Task: estimate the MACE-MPA-0 (machine-learned potential) result for zincblende SiGe (at 4 GPa).
Answer: volume 20.7 Å³/atom

Task: estimate the LAK result for hexagonal ReB₂ (at 8 GPa).
Answer: volume 9.0 Å³/atom
Measurements on ReB2 (P63/mmc) at ambient pressure find a volume of 9.08 Å³/atom (diffraction).

Task: estimate the PET-MAD-S 1.6 (machine-learned potential) result for cubic ZnS (at 3 GPa).
Answer: volume 18.9 Å³/atom
As measured, ZnS (F-43m) at ambient pressure has a volume of 20.51 Å³/atom (diffraction).

Q: What does DFT (r2SCAN) give for Cd₅Se₂Te₃ in No. 160?
A: The volume is 32.7 Å³/atom.